| Compound | measured | Theory | Remark | Atomic volume [Å³/atom] |
|---|---|---|---|---|
| beta-CdTeO3 | volume 14.95 Å³/atom (293 K, diffraction) | RPBE | it relaxed far from the starting structure | 17.2 |